{"compound": "Y2O2Cl5", "space_group": "Cmmm, orthorhombic", "method": "PBEsol+U", "near-Fermi-level density of states (DOS, window half-width ≈ 0.4 eV) [states/eV per atom]": 1.353}
{"compound": "Mg3Y3Au2Ga", "space_group": "P-62m", "system": "(10-10) surface, 19.7 Å film", "method": "MS-PBEl", "calculated band gap [eV]": 0.00}
{"compound": "SrNiCu2", "space_group": "R3m, rhombohedral", "system": "(11-20)-oriented surface, 6.2 Å thick", "method": "GGA-PBEsol", "near-Fermi-level density of states (DOS, window half-width ≈ 0.2 eV) [states/eV per atom]": 0.633}
{"compound": "PdIn3", "space_group": "Cmcm, orthorhombic", "method": "PET-OMat-S (machine-learned potential)", "V/N [Å³ per atom]": 22.7}
{"compound": "stannite Cu2CdSnSe4", "space_group": "I-42m", "system": "Ti substituting for Cu, 1 in 10", "method": "HSE", "remark": "doubtful: the moment doesn't fit the electron count, so bands are partly filled on this k-mesh", "calculated largest spacing between adjacent energy levels near the Fermi level [eV]": 0.414, "calculated HOMO-LUMO gap [eV]": 0.000, "net spin magnetic moment per cell [Bohr magnetons]": 1.75, "highest spin magnetic moment among all atomic sites [Bohr magnetons]": 1.553, "experimental value": "undoped Cu2CdSnSe4 (tetragonal, I-42m): band gap = 0.89 eV"}
{"compound": "TiMnIrZn", "space_group": "F-43m", "system": "(110) surface, 6.3 Å film", "method": "GGA-PBEsol", "remark": "doubtful", "surface energy σ [J m⁻²]": 2.12}
{"compound": "MnSn2SbO8", "space_group": "Cmmm, orthorhombic", "system": "Sb_Sn (q = 0), 24-atom supercell", "method": "BLYP", "near-Fermi-level density of states (DOS, window half-width ≈ 0.4 eV) [states/eV per atom]": 0.143, "spin polarization near EF [%]": 85.89, "net spin magnetic moment per cell [Bohr magnetons]": 8.818, "highest spin magnetic moment among all atomic sites [Bohr magnetons]": 3.964}
{"compound": "RbLiBr2", "space_group": "Immm, orthorhombic", "method": "r²SCAN", "remark": "doubtful", "direction-averaged hole mass mh (harmonic mean) [m_e]": 1.216}
{"compound": "Ca2MgSe3", "space_group": "Immm, orthorhombic", "system": "S_Se (site 2 of 2), substitution level 1/15", "method": "HSE", "remark": "doubtful: it includes the strain energy of another functional's geometry", "substitution energy E_sub [eV]": -0.13}
{"compound": "LaSbP2", "space_group": "Cm, monoclinic", "method": "HSE", "remark": "doubtful", "calculated HOMO-LUMO gap [eV]": 0.105}
{"compound": "HgO", "space_group": "P3221, trigonal", "system": "Ge_O, substitution level 1/12", "method": "vdW-DF2", "calculated largest spacing between adjacent energy levels near the Fermi level [eV]": 0.487, "calculated HOMO-LUMO gap [eV]": 0.487, "experimental value": "undoped HgO (Pnma): band gap = 1.9 eV (powder)"}
{"compound": "WPt2Ni", "space_group": "I4/mmm, tetragonal", "method": "r²SCAN", "a-axis lattice constant [Å]": 3.806, "c [Å]": 7.761, "density [g/cm³]": 18.69, "average nearest-neighbor distance [Å]": 2.691, "shortest interatomic distance [Å]": 2.691}
{"compound": "Sc5In3N8", "space_group": "Fmm2", "system": "neutral N interstitial, 48-atom cell", "method": "GGA-PBEsol", "net spin magnetic moment per cell [Bohr magnetons]": 1, "highest spin magnetic moment among all atomic sites [Bohr magnetons]": 0.185}
{"compound": "Bi2O3", "space_group": "Pbcn", "system": "neutral He interstitial, 40-atom cell, Bi-rich", "method": "PBEsol+D3(BJ)", "remark": "doubtful: it includes the strain energy of another functional's geometry", "formation energy E_f [eV]": 0.62}
{"compound": "TiCo8", "space_group": "I4/mmm, tetragonal", "method": "GGA-PBEsol", "net magnetic moment μ [μ_B/atom]": 1.16}
{"compound": "BaCa2Zn2Ga2", "space_group": "R-3m", "method": "GGA-PBEsol", "a-axis lattice constant [Å]": 4.546, "c [Å]": 30.45}
{"compound": "Y3RuAu2", "space_group": "P4/mmm, tetragonal", "system": "Ru_Au (q = 0), 24-atom supercell", "method": "r²SCAN", "near-Fermi-level density of states (DOS, window half-width ≈ 0.4 eV) [states/eV per atom]": 0.493}
{"compound": "CsKNa2Te2", "space_group": "P21/m", "method": "HSE", "V/N [Å³ per atom]": 38.1}
{"compound": "Sr2RhNi3Sb4", "space_group": "P-4m2", "system": "neutral Ni vacancy (4-fold site), 30-atom cell, from the pure elements", "method": "r²SCAN", "formation energy E_f [eV]": 0.17}
{"compound": "Hf3N2O3", "space_group": "Cmc21, orthorhombic", "system": "V_N (q = 0) (3-fold site), relative to the pure elements, supercell of 32 atoms", "method": "SevenNet-l3i5 (machine-learned potential)", "formation energy E_f [eV]": 4.38}
{"compound": "Ti3Zn", "space_group": "Pm-3m, cubic", "method": "r²SCAN", "V/N [Å³ per atom]": 16.0}
{"compound": "Co2C", "space_group": "Pnnm, orthorhombic", "system": "Sn_Co, substitution level 1/16", "method": "GGA-PBEsol", "near-Fermi-level density of states (DOS, window half-width ≈ 0.4 eV) [states/eV per atom]": 0.824}
{"compound": "CrNi5", "space_group": "P-62m, hexagonal", "system": "(10-10)-oriented surface, 11.0 Å thick", "method": "HSE", "remark": "doubtful", "workfunction [eV]": 4.01}
{"compound": "Hf2NbSe2Te4", "space_group": "P3m1, trigonal", "system": "V_Te (q = 0) (site 4 of 4), 36-atom supercell", "method": "r2SCAN+D3(BJ)", "average outward breathing displacement of the defect's nearest neighbours [Å]": -0.047, "largest displacement magnitude among host-lattice atoms [Å]": 0.080}